Computed values

formula	space group	case	method	remark	result	measured
rhombohedral Cu4 Ga1 Te5	R3m	-	optB88-vdW	-	mean density of states in a window of roughly ±0.2 eV centred on EF 0.576 states/eV per atom	-
orthorhombic Ca3 In3 Sn2	Cmcm	-	DFT (r2SCAN)	-	lattice parameter a 4.704 Å; cell length b 11.72 Å; c 16.58 Å; density 5.102 g/cc; ⟨dNN⟩ 3.078 Å; shortest interatomic distance 2.951 Å	-
HfTiGe	P-62m	-	BEEF-vdW	doubtful: it includes the strain energy of another functional's geometry	ΔHf -0.7 eV atom⁻¹	-
monoclinic Sn2 Sr1 Zn2	P21/m	-	hybrid DFT (HSE06)	-	mean density of states in a window of roughly ±0.2 eV centred on EF 0.161 states/eV per atom	-
tetragonal Co1 Fe8	I4/mmm	-	DFT (PBEsol)	-	mean density of states in a window of roughly ±0.4 eV centred on EF 0.868 states/eV per atom; spin polarization around the Fermi energy 23.92 %; max. atomic spin moment ms 2.369 μB	-
monoclinic Cd2 S3 Zn1	Cm	-	DD-RSH-CAM	-	computed largest spacing between adjacent energy levels near the Fermi level 3.040 eV; computed HOMO-LUMO energy gap ΔEHL 3.040 eV	-
(0 1 0) triclinic Ag7 Cu2 surface	P-1	d_slab = 9.6 Å	DFT (LDA)	-	computed VBM–CBM gap 0.0 eV	-
rhombohedral ordered LiTa0.5Nb0.5O3	R3	zirconium dopant on a tantalum site (Zr(Ta)), site fraction 1/4	DFT (PBEsol)	-	total magnetic moment per cell 1 μB; max. atomic spin moment ms 0.087 μB	-
rhombohedral Ag1 Mn1 Se2	R3m	-	DFT (r2SCAN)	not the ground state; without LO-TO splitting	highest Γ-point phonon frequency 234 cm^-1	-
hexagonal Hf1 N2 W1	P-6	-	hybrid DFT (HSE06)	-	computed VBM–CBM gap 0.0 eV	-
antifluorite lithia	-	-	DFT (PBEsol)	-	V/N 8 Å³ per atom	volume 8.23 Å³/atom (diffraction)
CaIr2In7	I4/mmm	-	optB88-vdW	doubtful: it includes the strain energy of another functional's geometry	ΔHf -0.2 eV atom⁻¹	-
tetragonal Sn1 Ta3	P4/mmm	lead dopant on a tin site (Pb(Sn)), site fraction 1/8	DFT (PBEsol)	-	mean density of states in a window of roughly ±0.4 eV centred on EF 0.699 states/eV per atom	-
Mg4Zn3	P63/m	(0001) surface, 11.5 Å film	DFT (r2SCAN)	-	work function φ 3.9 eV	-
hexagonal Ba1 Ge2 Ni3	P63/mmc	gallium dopant on a germanium site (Ga(Ge)), site fraction 1/12	DFT (r2SCAN)	-	mean density of states in a window of roughly ±0.4 eV centred on EF 0.606 states/eV per atom	-
(1 0 1) tetragonal Fe1 Ta4 Zn1 surface	P4/mcc	d_slab = 7.8 Å	DFT (LDA)	-	mean density of states in a window of roughly ±0.2 eV centred on EF 1.134 states/eV per atom	-